Computed values

According to PET-OMat-S+D3(BJ) (machine-learned potential), Zn7MgO8 (Cm) (+1% [100] uniaxial strain) has an E(ε) − E(0) of 0.543 meV atom⁻¹ and a uniaxial stress (tension positive) of 1.378 GPa.
According to GFN1-xTB (tight binding), rutile (TiO2) ((001)-plane biaxial strain: -2%) has an E(ε) − E(0) of 6.008 meV atom⁻¹ and an average of the two in-plane principal stresses (tension taken as positive) of -5.429 GPa.
At the HSE06@PBE level, HfBaSi3O9 (P-6c2) ((0001)-plane biaxial strain: +1.6%) shows a theoretical min. direct gap of 6.466 eV.
At the GGA-PBE level, Fe6B2Sn5 (Amm2) shows an a-axis length of 5.220 Å, a lattice parameter b of 11.32 Å and a c-axis lattice parameter of 6.517 Å.
At the MACE-MPA-0 (machine-learned potential) level, Al2YLaO6 (R32) ((10-10)-plane biaxial strain: -3%, cell clamped out of plane) (remark: doubtful: the cells may differ in a second way, such as a distortion that only some of them made, so their differences needn't come from the stated change) shows an E(ε) − E(0) of 29.98 meV atom⁻¹.
At the GW (G0W0@PBEsol) level, Cs2ClBr (P4/mmm) ((001)-plane biaxial strain: -3%) shows a theoretical min. direct gap of 7.099 eV.
According to GGA-PBEsol, AuPt2Fe (P4/mmm) (remark: not the ground state) has an elastic stiffness coefficient c12 of 191.9 GPa, an elastic stiffness coefficient c13 of 196.7 GPa, an elastic stiffness coefficient c33 of 304.8 GPa, an elastic stiffness coefficient c44 of 101.4 GPa, a highest spin moment of any atom of 3.201 μ_B and a Hill-averaged Poisson ratio of 0.348.
At the r²SCAN level, orthorhombic InS (Pnnm) (started as Pnnm) (remark: doubtful: it relaxed to a cell whose proportions differ from the given one's by over 8%) shows an incompressibility of 27 GPa.
Measurements on TaKO3 (Pm-3m) find a band gap of 3.5 eV (n-type). At the GW (G0W0@LDA) level, TaKO3 (Pm-3m) ((001)-plane biaxial strain: -1.2%) shows a theoretical band gap of 3.6 eV.
At the GFN1-xTB (tight binding) level, MoSeS (C2/m) ((100)-plane biaxial strain: -2%) (remark: doubtful: it relaxed to a cell whose proportions differ from the given one's by over 8%) shows a me* of 1.04 m0.
According to MS2, wurtzite SiGe (P63mc) has a Hill-averaged shear modulus GH of 62.67 GPa, a VRH Young's modulus of 152.1 GPa and an energy difference ΔE with respect to the Pmma phase of 30.16 meV atom⁻¹.
According to GGA-PBE, AgCu3Ni2Sn2 (R3m) has an electronic density of states near the Fermi level (within about 0.2 eV) of 0.402 states/eV per atom.
At the GGA-PBE level, ZrSi3O8 (R3m) (at 2 GPa) shows a volume strain εV of -1.675 %.
According to PET-OMAD-S (machine-learned potential), Zn3Hg2S4Se (Imm2) (+3% [100]/[010] shear strain) has an E(ε) − E(0) of 0.945 meV atom⁻¹ and a shear stress τ of 0.444 GPa.
At the r²SCAN level, Ga6PAs5 (P3m1) ((10-10)-plane biaxial strain: -2.4%) shows a c-axis lattice parameter of 19.16 Å, a ρ of 5.293 g cm⁻³, an average nearest-neighbor distance ⟨dNN⟩ of 2.396 Å, a shortest As nearest-neighbour distance of 2.410 Å, a longest As–X distance (X = first-shell neighbor) of 2.433 Å and a perpendicular strain ε⊥ along the (10-10) normal of 1.347 %.
At the DFT-LDA level, ZnCd7S8 (P3m1) ((11-20)-plane biaxial strain: -0.8%) shows a cell volume per atom of 24 A^3/atom.
According to GGA-PBE, HfZr3O8 (P1) (-3% uniaxial strain along [001]) has a longest Hf–X distance (X = first-shell neighbor) of 2.229 Å and a strain averaged over the two transverse directions of 0.608 %.
Measurements on unstrained BiI (C2/m) find a volume of 39.78 Å³/atom (diffraction). According to DFT-LDA, beta-BiI (C2/m) (+2.4% biaxial strain in the (100) plane) has a cell volume per atom of 39 A^3/atom.
At the GGA-PBE level, Co13Fe4SmTm (R3m) shows a cell volume per atom of 13 A^3/atom.
At the PW91 level, Sn2SrCaO6 (P4/mmm) shows a me* of 0.20 m0.
According to PBE0@PBE, SnGe2SiO8 (C2/m) ((001)-plane biaxial strain: +1.5%) has a theoretical band gap of 4.6 eV.
At the GGA-PBE level, Ni3CoO4 (Cmmm) (+1% [001] uniaxial strain) shows a net spin moment of 1.1 μB per atom.
At the PET-OMAD-S (machine-learned potential) level, WTiO5 (Pmn21) ((001)-plane biaxial strain: -1.2%) shows an E(ε) − E(0) of 3.214 meV atom⁻¹ and an average of the two in-plane principal stresses (tension taken as positive) of -3.369 GPa.
According to MACE-MPA-0 (machine-learned potential), TiNbN2 (P4/mmm) (-1% uniaxial strain along [100]) has a cell volume per atom of 10 A^3/atom.
At the vdW-DF-cx level, GaAlB2N4 (Amm2) shows a formation energy of -1.1 eV atom⁻¹.
At the GGA-PBEsol level, TiWSiGe (Pmm2) shows a cell volume per atom of 15 A^3/atom.
According to GGA-PBEsol, CdSnSb2 (I-42d) (remark: doubtful) has an elastic stiffness coefficient c44 of 22.50 GPa, a Hill-averaged Poisson ratio of 0.316, a longitudinal sound speed in the polycrystalline material of 3.417 km/s, a speed of sound (shear waves, polycrystal) of 1.771 km/s and a Debye temperature from elastic constants of 181.7 K.
Experimentally, TiSO5 (Pnma) at ambient pressure has a volume of 12.95 Å³/atom (298 K, diffraction). At the MACE-MPA-0+D3(BJ) (machine-learned potential) level, TiSO5 (Pnma) (at p = 6 GPa) shows a cell volume per atom of 13 A^3/atom.
When unstrained Mn5Si3 (Mn5Si3 type, P63/mcm) is measured, the density is 6.024 g/cm³. When unstrained Mn5Si3 (P63/mcm) is measured, a = 6.91, c = 4.814 Å (diffraction). At the GGA-PBEsol level, Mn5Si3 (P63/mcm) (+2% [11-20] uniaxial strain) shows a c-axis lattice parameter of 4.522 Å, a ρ of 6.721 g cm⁻³, an average nearest-neighbor distance ⟨dNN⟩ of 2.288 Å, a shortest Si nearest-neighbour distance of 2.282 Å, a longest Si–X distance (X = first-shell neighbor) of 2.703 Å and a strain averaged over the two transverse directions of -0.489 %.
According to GGA-PBEsol, PdCoB (Fmmm) has a cell volume per atom of 10 A^3/atom.
At the GGA-PBE level, Na2MnNiO4 (I-4m2) (-0.8% biaxial strain in the (100) plane) shows a net spin moment of 0.4 μB per atom.
At the PBE+D3(BJ) level, Sb4Se3S3 (Pmn21) ((010)-plane biaxial strain: -2.4%) shows a cell volume per atom of 25 A^3/atom.